1. LiCuO (Cmme, No. 67): revTPSS calculated bandgap energy 1.02 eV
2. HfTi2Se6, sheet, -1.2% uniaxial strain in its plane, at right angles to a shortest lattice vector: HSEsol E_vac − EF 5.25 eV
3. wurtzite GaP (P63mc, No. 186): GFN1-xTB (tight binding) c44 32.16 GPa, polycrystalline Poisson's ratio ν (Hill average) 0.262, HV (empirical estimate) 5.910 GPa, vL (polycrystal) 5.717 km s⁻¹, transverse wave speed cT in a polycrystalline solid 3.248 km s⁻¹, θD from elastic constants 380.6 K; vs observed: GaP (F-43m): Poisson's ratio 0.31 (single crystal), Knoop hardness 9.5 GPa, longitudinal speed of sound 6.32 km/s (298 K), transverse speed of sound 3.75 km/s; GaP (sphalerite, F-43m): Debye temperature 446 K
4. Pd5Ge2Si3 (C2/m, No. 12), at p = 6 GPa: r2SCAN+SOC (remark: doubtful: the average over energy may be far from the value at the Fermi level itself, and can even change the other way) density of states within about 0.2 eV of the Fermi energy 0.300 states/eV per atom